First-principles data

Ca2TeCl2 [P-3m1] by PBEsol (remark: without LO-TO splitting) => highest Γ-point phonon frequency 225 cm^-1
Cu3 Ni1 Pt2(001) surface [I4$_1$/amd, tetragonal], 5.5 Å film by r2SCAN+rVV10 (remark: doubtful: the cells may be in different spin or electronic states, so their differences needn't come from the stated change) => work function φ 5.23 eV
Al5 In1 P3 Sb3 [P3m1, trigonal], neutral V$_\text{Sb}$ (site 1 of 3), 48-atom cell by r2SCAN (remark: doubtful) => M$_{tot}$ per cell 1 μ_B
Ag1 Cu1 Ni1 Sn1(010) surface [P2$_1$/m, monoclinic], 4.3 Å film by vdW-DF2 (remark: doubtful: it includes the strain energy of another functional's geometry) => surface energy γ 0.32 J/m²
rock-salt ScN by r2SCAN => bulk elastic modulus 213 GPa; vs lab value: bulk modulus = 221 GPa (powder, synchrotron XRD in a diamond anvil cell to 53.9 GPa)
NdScO4 [Cm] by HSE06 (remark: doubtful: it includes the strain energy of another functional's geometry) => ΔH$_{mix}$ relative to ScO$_2$ (C2/m) and NdO$_2$ (C2/m) 82.42 meV per atom
Ga2 Rh2 Y1 [Cmme, orthorhombic], Al$_\text{Ga}$ (4-fold site), 1 in 12 by PET-OMAD-S (machine-learned potential) => ΔE$_{sub}$ -0.24 eV
Bi5 S7 Sb1 Te2 [Cm, monoclinic] by MACE-MPA-0+D3(BJ) (machine-learned potential) => E$_f$ -0.41 eV atom⁻¹